{"compound": "tetragonal WSi2", "space_group": "I4/mmm", "system": "(001) surface, 15.7 Å film", "method": "MACE-MPA-0 (machine-learned potential)", "surface formation energy [J m⁻²]": 2.23}
{"compound": "Mo2 N6 W1 Zr3", "space_group": "P1, #1", "system": "neutral antisite W on the Mo sublattice (WMo) (site 2 of 2), supercell of 36 atoms", "method": "DFT-r2SCAN", "electronic density of states near the Fermi level (within about 0.4 eV) [states/eV per atom]": 0.251}
{"compound": "Li11 Mg1", "space_group": "P-6m2, #187", "system": "Cd incorporated on the Li sublattice (CdLi) (site 4 of 6), site fraction 1/44", "method": "DFT-PBE", "electronic density of states near the Fermi level (within about 0.4 eV) [states/eV per atom]": 0.439}
{"compound": "C15 ZrFe2", "measured": "ordered moment = 1.56 μB (MgCu2 type, for Fe)", "method": "DFT-PBE", "electronic density of states near the Fermi level (within about 0.4 eV) [states/eV per atom]": 0.887, "spin polarization near E_F [%]": -14.53, "largest atomic spin magnetic moment [Bohr magnetons]": 1.879}
{"compound": "Al2 Ga1 Sb3", "space_group": "P3m1, #156", "system": "(11-20) facet, 8.7 Å slab", "method": "DFT-PBEsol", "calculated minimum vertical band gap [eV]": 1.062}
{"compound": "rock-salt InAs", "system": "(001) facet, 16.9 Å slab", "measured": "bulk InAs (F-43m): band gap = 0.36 eV", "method": "DFT-PBEsol", "calculated electronic band gap [eV]": 0.00}
{"compound": "S1 Se3 W2", "space_group": "P3m1, #156", "system": "neutral vacancy on the S sublattice (VS), 24-atom host supercell, chemical potentials taken from the elemental phases", "method": "rev-vdW-DF2", "remark": "doubtful: it includes the strain energy of another functional's geometry", "E_form [eV]": 3.68}
{"compound": "Bi1 Ge1 Sb1 Te4", "space_group": "R3m, #160", "method": "r2SCAN+rVV10", "remark": "doubtful: it includes the strain energy of another functional's geometry", "heat of formation [eV per atom]": -0.15}